Computed values

compound, space group, case, theory, remark, result, expt.
orthorhombic Al4As3N, #38, -, DFT (PBEsol), -, density of states within about 0.2 eV of the Fermi level 0.138 states/eV per atom, -
PbAu2SiSe4, I222, -, HSE06 hybrid DFT, -, computed band gap 2.18 eV, -
cubic AgCu4Dy, #216, -, DFT (PBEsol), -, density 10.03 g/cm³; mean distance to the nearest neighbour 2.617 Å; lattice constant a 7.030 Å; mean distance from the Dy site to its 16 nearest neighbours 2.948 Å, "a = 7.112 Å (AuBe5 type, powder, X-ray diffraction)"
trigonal NbS5TeW2, #156, -, HSE06+D3(BJ), -, elastic constant C33 89.96 GPa; elastic constant C44 27.08 GPa; Poisson's ratio (Hill average) 0.211, -
tetragonal Al8Ni3Rh3Ru2, #123, "+1% equibiaxial strain in (001), other strain components zero", r2SCAN meta-GGA, -, "density of states within about 0.4 eV of the Fermi level 0.336 states/eV per atom; energy relative to the unstrained cell 3.646 meV/atom; mean in-plane stress, positive in tension 4.391 GPa", -
SnGe4S3Te2, R3m, +2.4% biaxial strain in the (0001) plane, DFT-LDA, -, "energy relative to the unstrained cell 8.339 meV/atom; mean in-plane stress, positive in tension 2.384 GPa", -
Ga2Te3, I41md, -, r2SCAN meta-GGA, -, formation energy -0.39 eV per atom, "Ga2Te3 (F-43m): formation enthalpy -199 kJ/mol (298 K, calorimetry)"
trigonal MnRh3Sc2, #164, -, DFT-LDA, -, density of states within about 0.2 eV of the Fermi level 0.316 states/eV per atom; spin polarisation near the Fermi level 21.60 %; largest spin moment on one atom 3.586 μB, -
orthorhombic Al2STe2, #44, -, HSE06 hybrid DFT, -, bulk modulus 23 GPa, -
orthorhombic ordered Ba0.75Ca0.25O, #65, -, mTASK, -, computed smallest direct gap 3.617 eV, -
scheelite-type lutetium vanadate, #88, +2.4% uniaxial strain parallel to [100], r2SCAN meta-GGA, -, "energy relative to the unstrained cell 3.304 meV/atom; uniaxial stress, positive in tension 4.191 GPa", -
Ga2AsPO6, R3m, -, HSE06 hybrid DFT, -, computed band gap 3.40 eV, -
orthorhombic CCr2N3Ti2, #35, +1% uniaxial strain parallel to [001], r2SCAN meta-GGA, -, lattice constant a 4.212 Å; lattice constant b 4.214 Å; lattice constant c 8.462 Å; density 5.611 g/cm³; mean distance to the nearest neighbour 2.062 Å; shortest distance from Cr to its first shell of neighbours 2.021 Å, -
BaSr3Cd4Bi4S2, Amm2, at 1.5 GPa, PET-OMAD-S (machine-learned potential), -, volume 29.9 Å³ per atom, -
FrKGaAgCl6, F-43m, -, PET-MAD-S 1.6 (machine-learned potential), without LO-TO splitting, highest zone-center phonon 281 cm⁻¹, -
monoclinic Al2Cd4Sr3, #12, -, r2SCAN meta-GGA, -, bulk modulus 37 GPa, -
trigonal Ag2SrTe2, #164, -, evGW0@r2SCAN, -, computed band gap 1.82 eV, -
tetragonal Au4Ni, #139, -, r2SCAN meta-GGA, -, volume 16.1 Å³ per atom, -
PbFe2ZrO6, R32, -, DFT (PBEsol), -, density of states within about 0.2 eV of the Fermi level 0.463 states/eV per atom; spin polarisation near the Fermi level -74.88 %; largest spin moment on one atom 2.383 μB, -
tetragonal CCa2IrZn, #123, -, DFT (PBEsol), -, bulk modulus 82 GPa, -
tetragonal PdSb2U, #129, under biaxial strain of +2% in the (001) plane, HSE12s, -, computed band gap 0.00 eV, -
trigonal Ag2SSnTe2, #156, -, HSE06 hybrid DFT, -, bulk modulus 57 GPa, -
tetragonal BiCa2I, #123, -, PET-OMat-S (machine-learned potential), -, lowest optical phonon at the zone centre (negative if imaginary) 37.73 cm⁻¹, -
rhombohedral COSe, #160, under biaxial strain of +4.5% in the (10-10) plane, HSE06+D3, -, computed band gap 5.40 eV, -
trigonal Fe2Mn3Pt, #156, -, DFT-LDA, not the ground state, density of states within about 0.2 eV of the Fermi level 1.690 states/eV per atom; spin polarisation near the Fermi level 4.07 %; largest spin moment on one atom 2.936 μB, -
MnRu2Co3, C2/m, -, MACE-MPA-0 (machine-learned potential), -, volume 12.2 Å³ per atom, -
hexagonal GaSSeTl, #186, "uniaxial ε_[11-20] = +3.6%, ε⊥ = 0", r2SCAN+D3(BJ), -, computed smallest direct gap 0.343 eV, -
monoclinic Au6CoLiMn, #8, -, PBEsol+DMFT, -, largest lasting moment of a d shell in the paramagnet 3.915 μB; largest instantaneous moment of a d shell 3.995 μB, -
orthorhombic CS2 (carbon bisulfide), #60, 1.5 GPa, HSE06+BSE, -, binding energy of the lowest direct exciton 1.750 eV, -
MoTe2, P63mc, -, PBEsol+DMFT, -, computed band gap 0.00 eV, MoTe2 (phase not stated): band gap 1.0 eV (layer-type structure)
rhombohedral La4O12Ti3, #148, -, evGW@r2SCAN, -, computed band gap 5.64 eV, "band gap 3.95 eV (powder, diffuse reflectance onset)"
stannite Cu2HgSe4Sn, #121, under biaxial strain of +2.4% in the (001) plane, r2SCAN meta-GGA, -, strain normal to the (001) plane -3.304 %, -